DFT results

lanthanum tetraphosphate (C222₁) was studied in r2SCAN, where its volume equals 15 Å³/atom.

Within r²SCAN+rVV10, C₂H₆AlBr₃Te (Pbcm) is found to have a volume of 18 Å³/atom. When it is measured, the volume is 18.13 Å³/atom (100 K, diffraction).

Ti2Ni2Zn3 (R-3m) was studied in r2SCAN, where its volume equals 14 Å³/atom.

Within r²SCAN+rVV10, Cs2HoTmSe4 (P2/m) is found to have a volume of 31 Å³/atom.

Bi₆VO₁₆P₂ (C2) was studied in r²SCAN+U, where its volume equals 14 Å³/atom.

Within r2SCAN, Al₆Ni₆Sc (Immm) is found to have a volume of 13 Å³/atom.

NbVFe (Imma) was studied in r2SCAN, where its volume equals 14 Å³/atom.

Within r2SCAN, Rh₇Y₄P₆ (Im3̄m) is found to have a volume of 16 Å³/atom.

Within r2SCAN, Al₂PdTa (P4/mmm) is found to have a volume of 15 Å³/atom.

Within r2SCAN, GaNi₁₂Si₃ (P4/mmm) is found to have a volume of 11 Å³/atom.

Cd₂Cs₃GeBr₉ (P3̄m1) was studied in r²SCAN+rVV10, where its volume equals 33 Å³/atom.

RuNiLa₃ (Pmmn) was studied in r2SCAN, where its volume equals 26 Å³/atom.

Sn₃ZnLa₄ (Pmm2) was studied in r2SCAN, where its volume equals 31 Å³/atom.

GaMn₂Zr₃ (P4/mmm) was studied in r2SCAN, where its volume equals 19 Å³/atom.

Within r²SCAN+rVV10, KRbSe₂ (P6̄2m) is found to have a volume of 36 Å³/atom.

Within r²SCAN+U, Ra2GdCu2CoO7 (Pmmm) is found to have a volume of 14 Å³/atom.

Within r2SCAN, Y₃As₂S (P3̄m1) is found to have a volume of 24 Å³/atom.

Ni₂TiP₂ (P3̄m1) was studied in r2SCAN, where its volume equals 13 Å³/atom.

Within r2SCAN, Sc₃Si₂ (P4/mbm) is found to have a volume of 19 Å³/atom.

Sc₂SrS₄ (Cmcm) was studied in r2SCAN, where its volume equals 22 Å³/atom. Experimentally, Sc2SrS4 (Pnma) has a volume of 21.44 Å³/atom (diffraction).

Cu₃Ra₂O₄Cl₂ (I4/mmm) was studied in r2SCAN, where its volume equals 21 Å³/atom.

Within r2SCAN, Ce₂SbON (I4̄m2) is found to have a volume of 20 Å³/atom.

Within r2SCAN, In₁₁Sr₃ (Immm) is found to have a volume of 28 Å³/atom. In the lab, it shows a volume of 28.10 Å³/atom (170 K, diffraction).

Pd8Pt2Ge (C2/m) was studied in r2SCAN, where its volume equals 15 Å³/atom.

Within r2SCAN, RhRuSrAs₂ (I4̄m2) is found to have a volume of 20 Å³/atom.

Within r2SCAN, LiGe2O2(AsO4) (C2/c) is found to have a volume of 12 Å³/atom.

RhZr₂ (I4/mmm) was studied in r2SCAN, where its volume equals 19 Å³/atom.

BiCa₂F₂ (I4/mmm) was studied in r2SCAN, where its volume equals 20 Å³/atom.

Within r2SCAN, Zn₃AuLa₂ (Fmmm) is found to have a volume of 23 Å³/atom.

MnRaO₃ (P6₃/mmc) was studied in r²SCAN+U, where its volume equals 14 Å³/atom.

Ba2Sr(BO3)2 (R-3m) was studied in r2SCAN, where its volume equals 15 Å³/atom.

Sn₅PdCa₃ (P6̄2m) was studied in r2SCAN, where its volume equals 26 Å³/atom.